NiCoHfSi2 (C2/m), neutral Co_Hf defect, simulation box of 30 atoms by DFT (r2SCAN) => N(E) within ~0.4 eV of E_F 0.489 states/eV per atom, electron spin polarization in an energy window around E_F 5.89 %, net spin magnetisation per cell 5.942 Bohr magnetons, largest local magnetic moment (spin contribution) 1.294 Bohr magnetons
GaAlS3 (Cm), (010) surface, 5.4 Å film by DFT-PBEsol => average nearest-neighbor distance 2.243 Å, film thickness (nucleus to nucleus) 6.359 Å, closest atom–atom distance 2.179 Å
alpha-manganese sulfide (Fm-3m), P_S defect, on 1 of 16 sublattice sites by PET-OMat-S (machine-learned potential) (remark: not the ground state) => substitution energy E_sub 0.5 eV
In2TeSe (R3m) by PET-OMat-S+D3(BJ) (machine-learned potential) (remark: without LO-TO splitting) => highest phonon wavenumber at q = 0 (without LO–TO splitting) 207 cm⁻¹
Na4K4O2ICl3 (Amm2) by DFT-PBEsol (remark: doubtful: it relaxed to a cell whose proportions differ from the given one's by over 8%) => formation enthalpy -1.5 eV atom⁻¹
SnHg4GeSe8 (C2) by DFT (LDA) (remark: doubtful: it includes the strain energy of another functional's geometry) => energy relative to the composition-weighted average of Hg2SnSe4 and Hg2GeSe4 in their I-4 forms 2.393 meV atom⁻¹
Zr3HfSi4S4 (I4mm), neutral V_Si defect, 24 atoms per supercell, pure elements as reference by DFT-PBEsol (remark: doubtful) => formation energy 2.3 eV
wurtzite cadmium sulfide (P63mc), In_Cd defect, on 1 of 18 sublattice sites by DFT-PBEsol => unit cell dimension a 4.131 Å, cell length c 6.744 Å, doped-site bond distance d_avg, averaged over the 4 nearest neighbours 2.538 Å, change in cell volume per atom 1.002 %
Co2B (I4/mcm) by WC => total magnetic moment per atom 0.6 μB/atom; vs lab value: saturation moment per atom 0.5222 μB (single crystal, easy-axis spontaneous magnetization from Arrott-Belov plots)
hexagonal nickel antimonide by DFT (r2SCAN) => unit cell dimension a 3.926 Å, cell length c 5.130 Å, calculated density 8.752 g/cm3, average nearest-neighbor distance 2.585 Å, closest atom–atom distance 2.565 Å; vs lab value: a = 3.942, c = 5.155 Å (NiAs type (B8), 50 at.% Sb), density 8.23 g/cm³ (breithauptite, specific gravity)
ZnTe (zinc telluride) (F-43m) by hybrid DFT (HSE06) => computed direct band gap 2.262 eV; vs lab value: band gap 2.25 eV (sphalerite, at Γ)
Al2GaP3 (100) surface (I-4m2), 7.8 Å thick layer by PBE+D3 (remark: doubtful: it includes the strain energy of another functional's geometry) => γ_surf 1.1 J/m^2
Ga2InPAs2 (100) surface (Imm2), 8.1 Å thick layer by PBE+D3(BJ) => ionization potential 5.0 eV
InSe (indium monoselenide), Ge_In defect in a sheet, on 1 of 24 sublattice sites by DFT (r2SCAN) => unit cell dimension a 4.037 Å, vertical height h between the lowest and highest atoms 5.339 Å, doped-site bond distance d_avg, averaged over the 4 nearest neighbours 2.609 Å, ΔA_atom/A_atom 0.071 %
MAX-phase GaMo2C, neutral V_Ga defect, simulation box of 32 atoms by DFT (LDA) => N(E) within ~0.4 eV of E_F 0.579 states/eV per atom
SiH (P-3m1), 2D sheet, layer count 2 by r2SCAN+rVV10 => computed band-gap energy 2.4 eV
Ga2SeS (P-3m1), sheet, 1 layer by HSE06@PBE => computed direct band gap 3.240 eV
FeLiRb2F6 (11-20) surface (P-3m1), 9.1 Å thick layer by DFT-PBEsol => largest local magnetic moment (spin contribution) 4.090 Bohr magnetons
Zr3Hf (0001) surface (P63/mmc), 10.2 Å thick layer by DFT-PBE => N(E) within ~0.2 eV of E_F 1.435 states/eV per atom
face-centered cubic palladium, neutral V_Pd defect, 27 atoms per supercell, pure elements as reference by AM05 (remark: doubtful: it includes the strain energy of another functional's geometry) => formation energy 1.7 eV; vs lab value: Pd (fcc, Fm-3m): vacancy formation energy 1.85 eV
SnSiO4 (Pc) by DFT-PBEsol => electron band mass 0.58 m_e
ZnMgO2 (10-10) surface (R-3m), 5.2 Å thick layer by DFT (LDA) (remark: doubtful: it includes the strain energy of another functional's geometry) => γ_surf 2.0 J/m^2
ZrHfS4 (C2/m), 2D sheet, 1L by hybrid DFT (HSE06) => computed band-gap energy 1.9 eV
AlInO3 (C2/m) by MACE-MPA-0 (machine-learned potential) (remark: without LO-TO splitting) => highest phonon wavenumber at q = 0 (without LO–TO splitting) 752 cm⁻¹